When kesterite copper cadmium germanium sulfide is calculated with GW (G0W0@r2SCAN), the calculated energy gap is 1.1 eV. In experiments on Cu2CdGeS4 (orthorhombic wurtzite-like, Pmn21), the band gap is 2.05 eV (quoted from earlier experiment).
We ran HISS on AgMn2InTe4 (space group I-42m) and found that its calculated energy gap is 2.4 eV.
We ran r²SCAN on orthorhombic ordered In₀.₂₅Ga₀.₇₅As₀.₅Sb₀.₅ (space group Amm2) (under 6 GPa) (remark: doubtful: the gap is so narrow that the bands may be crossed or inverted) and found that its calculated energy gap is 0.1 eV.
When tetragonal Ti₄NiAl (space group I422) is calculated with HSE, the calculated energy gap is 0.0 eV.
When orthorhombic Ag₃TaSe₂Te₂ (space group Cmm2) is calculated with evGW0@r2SCAN, the calculated energy gap is 2.5 eV.
We ran HSE on orthorhombic CoPt₃O₆ (space group Cmmm) (under 2 GPa) (remark: not the ground state) and found that its calculated energy gap is 1.3 eV.
We ran HSE on triclinic Ag₂InScSe₃S (space group P1) and found that its calculated energy gap is 2.2 eV.
When tetragonal MoPtZn (space group P4mm) is calculated with r2SCAN+SOC, the calculated energy gap is 0.0 eV.
We ran M08-HX on HfRhAs (space group F-43m) (on the lattice of TiRhAs) and found that its calculated energy gap is 3.6 eV.
When orthorhombic Mg₂CdO₃ (space group Immm) is calculated with HSE, the calculated energy gap is 3.1 eV.
When orthorhombic MgZn₂Cd₄O₇ (space group Imm2) is calculated with GGA-PBEsol (remark: doubtful: the gap is so narrow that the bands may be crossed or inverted), the calculated energy gap is 0.1 eV.
When cubic In₄Sb₃Bi (space group P-43m) (+4.5% biaxial strain parallel to (001)) is calculated with BEEF-vdW, the calculated energy gap is 0.0 eV.
We ran GGA-PBEsol on CdSc2S4 (space group P-42m) (on the lattice of CdAl2S4) and found that its calculated energy gap is 1.9 eV. In the lab, unstrained CdSc2S4 (spinel, Fd-3m) shows an optical gap of 2.3 eV (optical absorption).
When HfSnSe2Te2 (space group P-3m1) is calculated with HSE06+D3(BJ), the calculated energy gap is 0.0 eV.
When Ti2NiAu (space group P4mm) is calculated with HSE, the calculated energy gap is 0.0 eV.
When orthorhombic ordered In₀.₂₅Ga₀.₅Al₀.₂₅As (space group Pmm2) (+1.6% biaxial strain parallel to (100)) is calculated with HSE, the calculated energy gap is 1.0 eV.
We ran HSE on Pb4SnS4Se (space group R-3m) (+1% biaxial strain in the (0001) plane) and found that its calculated energy gap is 0.5 eV.
We ran r²SCAN on monoclinic Cs₂Li₂SnO₄ (space group C2/m) (same cell size and shape as Rb₂Li₂SnO₄) and found that its calculated energy gap is 3.9 eV.
When Ga3AlBP5 (space group R3m) (-0.75% uniaxial strain along [11-20]) is calculated with HSE, the calculated energy gap is 1.5 eV.
When AgSb3S6 (space group P-1) (on the lattice of AgBi3S6) is calculated with HISS, the calculated energy gap is 0.0 eV.
When LiCo2P2 (space group I4/mmm) (on the lattice of MgCo2P2) is calculated with PBEsol+DMFT, the calculated energy gap is 0.0 eV.
When orthorhombic Ti₂In (space group Cmcm) (-1.5% biaxial strain parallel to (001)) is calculated with HSE, the calculated energy gap is 0.0 eV.
We ran HISS on ScIrCo4 (space group F-43m) and found that its calculated energy gap is 0.0 eV.
We ran HSE on orthorhombic PbCd₂S₃ (space group Imm2) (+1.5% uniaxial strain parallel to [001]) and found that its calculated energy gap is 2.5 eV.